formula; space group; system; method; remark; average volume per atom [Å3/atom]; lab value
AgHgAlTe3; Cm; -; PET-OMat-S+D3(BJ) (machine-learned potential); -; 31.7; -
Sc2AsO2; #139; -; HSE06 hybrid DFT; -; 15.2; -
VSe2 (vanadium diselenide); #160; pressure: 4 GPa; r²SCAN+D3(BJ); -; 18.7; -
AlIn2As3; #156; -; r2SCAN meta-GGA; -; 26.5; -
TiSb2 (titanium diantimonide); #139; -; r2SCAN meta-GGA; -; 21.3; TiSb2 (I4/mcm): volume 21.42 Å³/atom (293 K, diffraction)
Cd4HgSeTe4; I-4; +2.4% uniaxial strain along [110]; r2SCAN meta-GGA; -; 34.1; -
InScPbCa; #216; -; DFT-LDA; -; 24.1; -
In3Ga3As4Bi2; #156; -; vdW-DF-cx; -; 29.4; -
TiSn4S4Se6; #156; pressure: 1 GPa; DFT-LDA; -; 22.0; -
InSc3N4; #221; -; DFT (PBEsol); -; 11.5; -
GeSi3; #115; -; revTPSS; -; 20.4; -
Na3LiTe2; P-4m2; -; DFT-LDA; -; 28.0; -
GaCuRhCa2; #44; pressure: 1.5 GPa; HSE06 hybrid DFT; -; 20.5; -
TeS3; #167; -; HSE12; -; 20.5; -
osbornite (titanium mononitride); -; -; r2SCAN meta-GGA; -; 9.5; volume 9.51 Å³/atom (diffraction)
CaSb; #194; -; DFT (PBEsol); -; 31.5; -
Al4InNAs4; Imm2; -; DFT (PBEsol); -; 20.8; -
SnAu2Te3; #36; -; rVV10; doubtful: the cells may differ in a second way, such as a distortion that only some of them made, so their differences needn't come from the stated change; 34.3; -
SrAg2SiS3Se; P1; -; HSE06 hybrid DFT; -; 23.0; -
Zn4CdSe4Te; #44; pressure: 0.5 GPa; HSE06 hybrid DFT; -; 25.1; -
AgCu2PS4; Pmn21; -0.8% biaxial strain in the (001) plane; PET-OMat-S (machine-learned potential); -; 18.6; -
O (oxygen); #136; pressure: 4.5 GPa; r²SCAN+D3(BJ)-ATM; -; 12.8; -
Ga3NP2; #119; -; CHGNet 0.3.0+D3(BJ) (machine-learned potential); -; 16.9; -
AsPO2F6; #2; pressure: 8 GPa; rVV10; -; 10.7; -
VPtS3Te; P3m1; -; r²SCAN+rVV10; -; 21.0; -
SrS2 (strontium disulfide); #71; -; r2SCAN meta-GGA; -; 26.8; -
Pd2Zr; #70; -; DFT (PBEsol); -; 16.6; -
Zr2Co; I4/mcm; -; EAM (force field); doubtful: it relaxed to a cell whose proportions differ from the given one's by over 8%; 18.2; volume 18.62 Å³/atom (diffraction)
Ba2Ge3Sn; #25; -; PET-OMat-S (machine-learned potential); -; 31.1; -
2H-tungsten diselenide; -; +1.5% axial strain in the [11-20] direction; rev-vdW-DF2; -; 20.8; unstrained WSe2 (P63/mmc): volume 20.15 Å³/atom (diffraction)
IrSrGe3; #107; -; r²SCAN+rVV10; -; 20.0; -
AlGaIn2Se4; #5; -; HSE06 hybrid DFT; -; 28.6; -